DFT results

r2SCAN gives Cd2Be2SSe3 (P3m1) a hole eff. mass (directional harmonic avg.) of 0.440 m_0. r2SCAN+D3(BJ) predicts that ordered Al<sub>0.25</sub>In<sub>0.75</sub>Te<sub>2</sub> (Cm) has a ΔH<sub>f</sub> of -0.3 eV per atom. HSE06 gives Co<sub>4</sub>RuWSi<sub>4</sub> (Cmmm) a volume per atom of 12 Å3/atom. GW (G₀W₀@HSE06) gives bromellite (beryllium monoxide) a calculated electronic band gap of 11.2 eV. Experimentally, it has a band gap of 10.63 eV (wurtzite, 77 K, direct). LDA predicts that Cu<sub>2</sub>CdSnTe<sub>4</sub> (I-42m) (+0.75% uniaxial strain along [100]) has a strain energy of 0.159 meV per atom and a σ (uniaxial, tension positive) of 0.273 GPa. r2SCAN predicts that infinite-layer SrCuO2 (P4/mmm) (+2.25% uniaxial strain along [100], other dimensions held) (remark: without LO-TO splitting) has a highest Γ-point phonon frequency of 507 cm^-1. When unstrained SrCuO2 (Cmcm) is measured, the highest zone-centre phonon is 580 cm⁻¹ (single crystal, polarized far-infrared reflectivity fit). r2SCAN+SOC predicts that InAl<sub>4</sub>Sb<sub>3</sub>As<sub>2</sub> (R3m) has an effective mass of electrons of 0.13 m_0. rVV10 gives TiTeH<sub>2</sub> (R-3m) a bulk elastic modulus of 51 GPa. r2SCAN predicts that dicobalt boride (I4/mcm) (+1.6% biaxial strain in the (001) plane) has a lowest zone-center optical phonon frequency (negative if imaginary) of 167.7 cm^-1. PBEsol gives La<sub>4</sub>Pd<sub>3</sub>O<sub>8</sub> (I4/mmm) (+1.6% biaxial strain in the (001) plane) a near-Fermi-level density of states (DOS, window half-width ≈ 0.4 eV) of 0.154 states/eV per atom, a strain energy of 9.217 meV per atom and a mean in-plane stress σ<sub>∥</sub> (positive = tensile) of 6.308 GPa. PBEsol predicts that BaLiIn<sub>3</sub> (I-4m2) (on the lattice of BaZnIn3) has a near-Fermi-level density of states (DOS, window half-width ≈ 0.2 eV) of 0.441 states/eV per atom. r2SCAN predicts that Mg<sub>3</sub>PCl<sub>3</sub> (Pm-3m) (remark: doubtful) has a hole eff. mass (directional harmonic avg.) of 0.704 m_0. r2SCAN gives 15R-carborundum (+0.8% biaxial strain in the (11-20) plane) a lowest zone-center optical phonon frequency (negative if imaginary) of 169.4 cm^-1. rev-vdW-DF2 predicts that CaLaAsTe (R3m) (on the lattice of CaLaAsSe) has a calculated electronic band gap of 0.5 eV. r2SCAN+SOC predicts that Hg<sub>2</sub>ZnSSe<sub>2</sub> (P3m1) has a ΔH<sub>f</sub> of -0.4 eV per atom. HSE06+D3(BJ) gives antimony telluride iodide (P3m1) a volume per atom of 34 Å3/atom. In the lab, SbTeI (C2/m) shows a volume of 34.63 Å³/atom (diffraction). PBEsol predicts that α-lithium aluminium oxide has a direction-averaged lattice contribution to the thermal conductivity at 300 K of 24.23 W/(m K), a κ<sub>ph</sub>(300 K) perpendicular to the c axis of 31.29 W/(m K), a c-axis κ<sub>lat</sub> at 300 K of 10.10 W/(m K) and a direction-averaged lattice contribution to the thermal conductivity at 300 K with every element isotopically pure of 25.25 W/(m K). In experiments on LiAlO2 (P41212), the thermal conductivity is 13.5 W/(m K) (300 K, experimental value quoted from Ortiz et al.). PET-OMat-S (machine-learned potential) predicts that TiMo<sub>2</sub>Ga<sub>9</sub> (Fmmm) (remark: without LO-TO splitting) has a highest Γ-point phonon frequency of 255 cm^-1. LDA predicts that CdHgZn<sub>5</sub>S<sub>7</sub> (R3m) has a calculated electronic band gap of 0.7 eV. HSE06 gives CrAu<sub>2</sub> (P6<sub>3</sub>/mmc) (remark: not the ground state) a calculated electronic band gap of 0.0 eV. MGGAC predicts that SnSi<sub>5</sub> (Cmc2<sub>1</sub>) has an effective mass of electrons of 0.29 m_0. r2SCAN+SOC gives Nb<sub>4</sub>B<sub>2</sub>SnTe (P-6m2) (+2.4% uniaxial strain along [11-20], other dimensions held) a near-Fermi-level density of states (DOS, window half-width ≈ 0.2 eV) of 0.389 states/eV per atom, a strain energy of 6.912 meV per atom and a σ (uniaxial, tension positive) of 5.388 GPa. r2SCAN predicts that Cs<sub>2</sub>Cd<sub>2</sub>SSe<sub>2</sub> (C2/m) (remark: without LO-TO splitting) has a highest Γ-point phonon frequency of 334 cm^-1. r2SCAN predicts that Cu3Au-type TiPt<sub>3</sub> (-1% uniaxial strain along [111]) has a near-Fermi-level density of states (DOS, window half-width ≈ 0.2 eV) of 0.358 states/eV per atom, a ⟨v<sub>F</sub>⟩ of 2.792 10⁵ m/s, a strain energy of 1.780 meV per atom and a σ (uniaxial, tension positive) of -3.801 GPa.